| compound | space group | case | theory | mean atomic volume [Å^3/atom] | measured |
|---|---|---|---|---|---|
| Sm₆WMo₅O₁₈ | P2₁ | - | r2SCAN+U | 12.8 | - |
| NaLiPtCuSn₂ | P2₁/c | - | r2SCAN meta-GGA | 20.2 | - |
| β-silver orthovanadate | - | - | r2SCAN meta-GGA | 15.2 | Ag3VO4 (C2/c): volume 14.58 Å³/atom (100 K, diffraction) |
| GaZr₂NS₂ | P3̄m1 | - | r2SCAN meta-GGA | 17.2 | - |
| InGa₃Sb₃As | R3m | - | r2SCAN+rVV10 | 28.4 | - |
| Ti3Al7 | C2/m | - | DFT (PBEsol) | 15.5 | - |
| potassium borofluoride | P2₁3 | - | r2SCAN meta-GGA | 13.7 | KBF4 (Pnma): volume 13.90 Å³/atom (diffraction) |
| trimagnesium dinitride | C2/m | - | r2SCAN meta-GGA | 12.4 | - |
| BaSrLaAlO5 | Pnma | - | HSE06 hybrid DFT | 15.2 | - |
| Ir₄Cu₄Be₈H | Pmm2 | no spin | r2SCAN meta-GGA | 9.8 | - |
| Tl₂Ni₂O₇ | Fd3̄m | - | r2SCAN meta-GGA | 10.7 | - |
| monoclinic thallium thiogallate | - | - | r2SCAN meta-GGA | 25.2 | - |